Sn3SeS2 (Pnma)
functional: HSE06
computed direct gap Eg^dir: 1.34 eV

ordered Hg0.4Zn0.6Se (C2)
functional: HSE06
computed direct gap Eg^dir: 1.26 eV

Co3RhO6 (R3)
functional: HSE06
computed direct gap Eg^dir: 2.83 eV
computed E_gap with SO coupling: 2.82 eV

GeAs2Se3 (P41212)
functional: HSE06
computed direct gap Eg^dir: 1.85 eV
computed E_gap with SO coupling: 1.56 eV

Cu3TlO2 (P-3m1)
functional: r²SCAN+U
computed direct gap Eg^dir: 1.43 eV

SnAl2ZnAs4 (I-4)
functional: HSE06+D3
computed direct gap Eg^dir: 1.70 eV
computed E_gap with SO coupling: 1.53 eV
density ρ: 4.82 g/cm3
decomposition energy (negative if stable): 3 meV atom⁻¹

VO2 (P21/c)
functional: SCAN
computed direct gap Eg^dir: 0.27 eV

TlCs2As4P3 (Cc)
functional: r²SCAN+rVV10
computed direct gap Eg^dir: 1.71 eV

TeO2 (Pnma)
functional: HSE06
computed direct gap Eg^dir: 4.43 eV
experiment: TeO2 (alpha-TeO2 (paratellurite), P41212): smallest direct gap 3.79 eV (powder, diffuse reflectance spectroscopy)

Lu3O4F (C2/m)
functional: HSE06
computed direct gap Eg^dir: 5.76 eV

BaS2 (C2/c)
functional: HSE06
computed direct gap Eg^dir: 2.75 eV
computed E_gap with SO coupling: 2.72 eV
experiment: BaS2 (C2/c): optical gap 2.7 eV (give or take 0.1, taken as an indirect gap, at room temperature, from a Tauc plot of transmittance, on a polycrystalline film)

ilmenite KSbO3
functional: HSE06
computed direct gap Eg^dir: 4.84 eV

GaInCs2Te4 (I-42m)
functional: HSE06
computed direct gap Eg^dir: 2.28 eV

VAcO4 (P21/c)
functional: r²SCAN+U
computed direct gap Eg^dir: 4.19 eV

ZnCd2HgSb4 (Pc)
functional: HSE06
computed direct gap Eg^dir: 0.63 eV
density ρ: 7.21 g/cm3
decomposition energy (negative if stable): 26 meV atom⁻¹

CsCl2F (Pnma)
functional: HSE06
computed direct gap Eg^dir: 4.54 eV